HSE06+SOC predicts that electrons in akimotoite (MgSiO3) (R-3) has an absolute Seebeck coefficient S(T = 600 K) at doping level N = 1e+18 cm⁻³ of -465 μV/K, an absolute Seebeck coefficient S(T = 600 K) at doping level N = 1e+19 cm⁻³ of -270 μV/K and an absolute Seebeck coefficient S(T = 600 K) at doping level N = 1e+20 cm⁻³ of -104 μV/K.
r2SCAN+U predicts that SrCr2SnO6 (R3) (at 300 K) has a median mean free path of heat carriers of 130 nm, a median speed of heat-carrying phonons of 3.7 km/s and a median relaxation time of heat-carrying phonons of 26 ps.
r2SCAN predicts that monoclinic La2O2(SeO4) (C2/c) (300 K) has a cutoff frequency for 50% of the phonon heat transport in 100 nm grains of 76 cm⁻¹ and a cutoff frequency for 90% of the phonon heat transport in 100 nm grains of 300 cm⁻¹.
r2SCAN and r2SCAN+rVV10 predicts that hexagonal WMo3Se8 (P-6m2) has a high-frequency dielectric constant of 12.6, an ionic dielectric constant of 0.26, a refractive index (RI) of 3.55, a birefringence Δn of 1.366, a normal-incidence reflectivity from ε_∞ of 0.314 and an electronic dipole polarizability of 47.0 Å³ per formula unit.
r2SCAN predicts that tetragonal zinc tin diphosphide (P-4m2) (600 K) has a cutoff frequency for 50% of the phonon heat transport in 100 nm grains of 75 cm⁻¹ and a cutoff frequency for 90% of the phonon heat transport in 100 nm grains of 116 cm⁻¹.
r2SCAN+rVV10 predicts that tetragonal AgIn2AsS2 (I-4m2) (300 K) has a median velocity of phonons carrying heat along the best-conducting direction of 1.1 km/s and a median τ of heat-carrying phonons along the κ_max direction of 6.1 ps.
r2SCAN+SOC predicts that trigonal Bi2Ge2S5 (P-3m1) (remark: The undoped crystal's own electrons and holes change the coefficient by 10 μV/K or more up to 10¹⁹ per cm³ at 600 K and up to 10²⁰ at 900 K, and the second set's often at heavier doping and lower temperature too. Those values hang on the gap, and on giving electrons and holes the same relaxation time. r2SCAN usually makes a gap too narrow. HSE06 gives these bands a gap of 0.62 eV) has an intrinsic carrier concentration n_i at room temperature of 9.5e+15 cm⁻³, an intrinsic carrier concentration n_i at T = 600 K of 1.7e+18 cm⁻³ and an intrinsic carrier concentration n_i at T = 900 K of 1.3e+19 cm⁻³.
r2SCAN+rVV10 gives orthorhombic Cs2P3 (Fmmm) (remark: has imaginary modes; without LO-TO splitting) a highest phonon wavenumber at q = 0 (without LO–TO splitting) of 524 cm⁻¹. Measurements on Cs2P3 (Fmmm) find a highest zone-centre phonon of 507 cm⁻¹ (Raman and IR spectra).
r2SCAN+SOC predicts that holes in the valence band of cubic silver monoiodide (F-43m) has an absolute Seebeck coefficient S(T = 300 K) at doping level N = 1e+18 cm⁻³ of 511 μV/K, an absolute Seebeck coefficient S(T = 300 K) at doping level N = 1e+19 cm⁻³ of 315 μV/K, an absolute Seebeck coefficient S(T = 300 K) at doping level N = 1e+20 cm⁻³ of 137 μV/K and an absolute Seebeck coefficient S(T = 300 K) at doping level N = 1e+21 cm⁻³ of 39 μV/K.
r2SCAN predicts that CoGa2 (P4/mmm) has a scattering efficiency of the strongest Raman line of 0 ×10⁻⁹ per cm per sr and a Raman efficiency (total) of 0 ×10⁻⁹ per cm per sr.
r2SCAN+U and HSE06 predicts that sillenite Bi12CoO20 has a highest infrared-active longitudinal optical mode frequency of 639 cm⁻¹.
r2SCAN+U predicts that LiNi2P3O10 (P21/m) has a mean phonon frequency ⟨ω⟩ for Li atoms of 314 cm⁻¹, a mean phonon frequency ⟨ω⟩ for Ni atoms of 212 cm⁻¹, a mean phonon frequency ⟨ω⟩ for P atoms of 646 cm⁻¹ and a mean phonon frequency ⟨ω⟩ for O atoms of 537 cm⁻¹.
r2SCAN+rVV10 gives I-copper tungsten selenide an ω_max of 308 cm⁻¹, a maximum ω_LO(Γ) of 308 cm⁻¹, a centroid of the phonon DOS of 160 cm⁻¹, a first-moment Debye temperature of 308 K, a largest phonon band gap of 59 cm⁻¹ and a phonon zero-point energy E_ZP of 29.8 meV atom⁻¹.
r2SCAN gives triclinic SrAgF6 (P-1) (remark: without LO-TO splitting) a highest phonon wavenumber at q = 0 (without LO–TO splitting) of 575 cm⁻¹.
r2SCAN predicts that rhombohedral Ag2GeTeO6 (R3) (remark: without LO-TO splitting) has a highest phonon wavenumber at q = 0 (without LO–TO splitting) of 682 cm⁻¹.
r2SCAN+U+rVV10 gives orthorhombic sodium tetrachloroferrate(III) (P2_12_12_1) an energy above the ground-state hull of 12 meV atom⁻¹ and a density of 2.44 g/cm^3.
r2SCAN+rVV10 gives sulvanite-type copper vanadium telluride (P-43m) an average on-site IFC (Cu) of 95 N/m, an average on-site IFC (V) of 221 N/m and an average on-site IFC (Te) of 142 N/m.
r2SCAN gives orthorhombic CaNb2O4 (Pbcm) (300 K) a lattice thermal conductivity κ_L of 26 W/(m K), a k_L (no isotope scattering) of 27 W/(m K), a lattice thermal conductivity of a polycrystal with 100 nm grains of 14 W/(m K), a lattice component of thermal diffusivity of 10 mm²/s, a C_V/V of 2.48 MJ/(m³ K) and a C_v-weighted anharmonic phonon linewidth as % of frequency of 0.55.
r2SCAN and HSE06 gives tetragonal Sr2CuO2(CO3) (I4/m) a static relative permittivity of 12.0.
HSE06 gives orthorhombic V3O4F2 (Pmn2_1) a high-frequency dielectric constant of 5.79, a refractive index (RI) of 2.41, a birefringence Δn of 0.307, a normal-incidence reflectivity from ε_∞ of 0.170 and an electronic dipole polarizability of 13.9 Å³ per formula unit.
r2SCAN gives monoclinic CdGeAsP (Cc) an ω_max of 379 cm⁻¹, a maximum ω_LO(Γ) of 379 cm⁻¹, a centroid of the phonon DOS of 189 cm⁻¹, a first-moment Debye temperature of 362 K, a largest phonon band gap of 29 cm⁻¹ and a phonon zero-point energy E_ZP of 35.1 meV atom⁻¹.
r2SCAN+U+rVV10 predicts that Al2TiCl8 (C2/c) (remark: without LO-TO splitting) has a highest phonon wavenumber at q = 0 (without LO–TO splitting) of 547 cm⁻¹.
r2SCAN+U predicts that orthorhombic MgVO3 (Cmcm) (300 K) has a lattice thermal conductivity κ_L of 12 W/(m K), a k_L (no isotope scattering) of 13 W/(m K), a lattice thermal conductivity of a polycrystal with 100 nm grains of 7.5 W/(m K), a lattice component of thermal diffusivity of 5.8 mm²/s, a C_V/V of 2.14 MJ/(m³ K) and a C_v-weighted anharmonic phonon linewidth as % of frequency of 1.7.
r2SCAN+SOC predicts that holes in the valence band of marcasite-type iron diphosphide (remark: The undoped crystal's own electrons and holes change the coefficient by 10 μV/K or more up to 10¹⁹ per cm³ at 600 K and up to 10²⁰ at 900 K, and the second set's often at heavier doping and lower temperature too. Those values, of which some even have their sign reversed, hang on the gap, and on giving electrons and holes the same relaxation time. r2SCAN usually makes a gap too narrow. HSE06 gives these bands a gap of 1.54 eV) has a peak relaxation-time-normalized power factor at room temperature of 28 ×10¹⁰ W/(m K² s), a peak relaxation-time-normalized power factor at 600 K of 57 ×10¹⁰ W/(m K² s) and a peak relaxation-time-normalized power factor at 900 K of 69 ×10¹⁰ W/(m K² s).
r2SCAN gives Li2Si2O5 (Pbcn) an E_f of -2.83 eV per atom. In experiments on Li2Si2O5 (Ccc2), the formation enthalpy is -2560 kJ/mol (powder, 298.15 K, hydrofluoric acid solution calorimetry).
r2SCAN+rVV10 predicts that tetragonal CuAuIn2Te4 (I-42m) has a mean phonon frequency ⟨ω⟩ for Cu atoms of 126 cm⁻¹, a mean phonon frequency ⟨ω⟩ for Au atoms of 52 cm⁻¹, a mean phonon frequency ⟨ω⟩ for In atoms of 113 cm⁻¹ and a mean phonon frequency ⟨ω⟩ for Te atoms of 115 cm⁻¹.
r2SCAN predicts that brannerite-type magnesium metavanadate has a high-frequency dielectric constant of 4.67, an ionic dielectric constant of 9.48, a refractive index (RI) of 2.16, a birefringence Δn of 0.381, a normal-incidence reflectivity from ε_∞ of 0.135 and an electronic dipole polarizability of 13.3 Å³ per formula unit.
r2SCAN gives orthorhombic SrGe2B2O8 (Pnma) (600 K) a phonon frequency at which cumulative κ_lat reaches 50% of the total of 55 cm⁻¹ and a phonon frequency at which cumulative κ_lat reaches 90% of the total of 231 cm⁻¹.
r2SCAN gives orthorhombic SrMg2MoN4 (Pmn2_1) a root-mean-square displacement of Sr along one axis at 298 K of 0.091 angstrom, a root-mean-square displacement of Mg along one axis at 298 K of 0.082 angstrom, a root-mean-square displacement of Mo along one axis at 298 K of 0.063 angstrom and a root-mean-square displacement of N along one axis at 298 K of 0.085 angstrom.
r2SCAN+rVV10 and r2SCAN gives rhombohedral magnesium selenide (R3m) a main Raman peak position of 271 cm⁻¹, an area fraction of the most intense Raman line in per cent of 38, a scattering efficiency of the strongest Raman line of 16 ×10⁻⁹ per cm per sr, a Raman efficiency (total) of 43 ×10⁻⁹ per cm per sr and a mean ε_∞ of 4.24. When MgSe (rock-salt, Fm-3m) is measured, the electronic permittivity is 5.95.
r2SCAN gives monoclinic Gd5Ru2O12 (C2/m) a root-mean-square displacement of Gd along one axis at 0 K of 0.030 angstrom, a root-mean-square displacement of Ru along one axis at 0 K of 0.030 angstrom and a root-mean-square displacement of O along one axis at 0 K of 0.054 angstrom.
r2SCAN gives tetragonal BaAg2O4 (I4_1/a) a static relative permittivity of 11.3.